lead monotelluride [Cmcm] by vdW-DF-C09 => harmonic mean of the directional hole effective masses 0.169 m₀; vs measured: PbTe (halite, Fm-3m): hole mass = 0.14 m_e (density-of-states)
ScF3 [Pm-3m] by DFT (PBEsol) => static dielectric constant κ 8.1
B₅PAs₃Sb [R3m], biaxially strained by +0.5% in the (0001) plane by r2SCAN meta-GGA => electron effective mass 0.31 m₀
Ta12CoRh3 [Fm-3] by PET-OMat-S (machine-learned potential) (remark: without LO-TO splitting) => maximum zone-center phonon frequency (no LO-TO splitting) 249 cm⁻¹
Hf3Te2 [I4/mmm] by r2SCAN meta-GGA => density of states within about 0.2 eV of the Fermi energy 0.389 states/eV per atom
Sc₅Al [P6̄2m] by HSE06 hybrid DFT => calculated band gap 0.00 eV
ScInSi₂O₇ [Imma], biaxially strained by -3% in the (001) plane by DFT (PBEsol) => E(ε) − E(0) 30.47 meV atom⁻¹, mean in-plane stress (negative in compression) -17.71 GPa
Zr4P3O [Cmmm] by HSE06 hybrid DFT => calculated band gap 0.00 eV
TaCo [Pm-3m], -1% biaxial strain in the (001) plane by HSE06 hybrid DFT (remark: not the ground state; doubtful) => E(ε) − E(0) 3.188 meV atom⁻¹, mean in-plane stress (negative in compression) -3.493 GPa
Ag₂Al₅ [C2/m] by HSE06 hybrid DFT => density of states within about 0.2 eV of the Fermi energy 0.289 states/eV per atom
BaCo₃O₄ [Cmmm] by AM05 (remark: doubtful: it includes the strain energy of another functional's geometry) => formation energy -1.18 eV per atom
BaCd2P2 [P-3m1], +3% biaxial strain in the (11-20) plane by r2SCAN meta-GGA => cell parameter a 4.509 Å, lattice parameter c 7.829 Å, density 5.232 g/cc, mean NN distance 2.802 Å, shortest center-to-vertex distance in the Cd coordination polyhedron 2.675 Å, longest center-to-vertex distance in the Cd coordination polyhedron 2.816 Å; vs measured: unstrained BaCd2P2 (P-3m1): a = 4.402 Å (powder, Guinier X-ray diffraction)
CoIn₆ [P4/mmm] by DFT-LDA => density of states within about 0.2 eV of the Fermi energy 0.635 states/eV per atom
rock-salt rubidium fluoride [Fm3̄m], under uniaxial strain of +2% in the [110] direction, other dimensions fixed by GW (G0W0@PBEsol) => calculated band gap 8.97 eV; vs measured: unstrained RbF (Fm-3m): optical gap = 9.5 eV (lowest absorption peak)
C₁₄H₈Se₂ [P2₁/c], at 3 GPa by HSE06+D3 => cell volume per atom 10.0 Å3/atom; vs measured: C14H8Se2 (P21/c) at ambient pressure: volume = 12.07 Å³/atom (298 K, diffraction)
Sc₃CoPt₂ [P4/mmm], biaxially strained by -1.5% in the (001) plane by CHGNet 0.3.0 (machine-learned potential) (remark: doubtful: it relaxed to a cell whose proportions differ from the given one's by over 8%) => cell volume per atom 17.1 Å3/atom
Ag₇Ga [Fmmm] by HSE06 hybrid DFT => density of states within about 0.2 eV of the Fermi energy 0.215 states/eV per atom
Hf₂Ru [I4/mmm], at the lattice parameters of Nb₂Ru by r2SCAN meta-GGA => R at 589 nm 46.08 %, refractive index at a wavelength of 589 nm 3.496, imaginary part of the refractive index at 589 nm 2.392, refractive index at a wavelength of 193 nm 1.697, imaginary part of the refractive index at 193 nm 2.367
Ag₂CoAu₉ [C2/m] by EAM (force field) => arithmetic mean of the Voigt and Reuss shear moduli 33.99 GPa, VRH Young's modulus 95.36 GPa, Hill-averaged Poisson ratio 0.403, v_L (polycrystal) 3.472 km/s, transverse sound velocity v_t of the polycrystalline aggregate 1.402 km/s, θ_D from the mean sound velocity 186.1 K
ordered Hf₀.₈Zr₀.₂S₂ [C2/m], shear strain of +4.5% between the [010] and [001] directions by B3PW91 => calculated minimum direct energy gap 2.167 eV
trisodium phosphide [Pm3̄m] by WC => formation energy -0.21 eV per atom; vs measured: Na3P (Na3As type, P63/mmc): formation enthalpy = -32 kcal/mol
PtNi₂Si₄ [R3̄m] by MACE-MPA-0 (machine-learned potential) => lowest Γ-point phonon frequency excluding acoustic modes (imaginary reported as negative) 78.15 cm⁻¹
YReNi₄ [F4̄3m], at the lattice parameters of YMnNi₄ by r2SCAN meta-GGA => density of states within about 0.2 eV of the Fermi energy 0.782 states/eV per atom, electron spin polarization in an energy window around E_F -67.53 %, maximum spin magnetic moment on a single atom 1.975 μ_B
silver indium disulfide [Ama2] by DFT (PBEsol) => formation energy -0.39 eV per atom
Ir₇Ni [Fm3̄m], under uniaxial strain of -1.5% in the [110] direction by PBEsol+DMFT => highest long-lived on-site d-electron moment in the paramagnetic (PM) phase 0.318 μ_B, largest instantaneous d-shell magnetic moment 1.036 μ_B, effective mass enhancement 1.189
Co₄Sn [R3̄m] by PET-OMat-S (machine-learned potential) => C44 59.45 GPa, Hill-averaged Poisson ratio 0.385, v_L (polycrystal) 4.547 km/s, transverse sound velocity v_t of the polycrystalline aggregate 1.966 km/s, θ_D from the mean sound velocity 278.2 K
In₂PbF₄ [I4/mmm] by DFT-LDA => formation energy -2.08 eV per atom
Rb₂ZnCl₂Br₂ [I4/mmm] by DD-r2SCANH => calculated band gap 5.73 eV
Ag₂CdGeO₃Se [Cm] by r2SCAN meta-GGA => formation energy -0.85 eV per atom
TiRh7 [Fm-3m], -1% biaxial strain in the (110) plane by HSE06 hybrid DFT => cell volume per atom 13.4 Å3/atom
SrPd₄O₈ [R3̄m], biaxially strained by -3% in the (0001) plane by r2SCAN meta-GGA => calculated band gap 0.00 eV
La₃Zr₃Pd₈ [R3] by rVV10+SOC => density of states within about 0.4 eV of the Fermi energy 0.713 states/eV per atom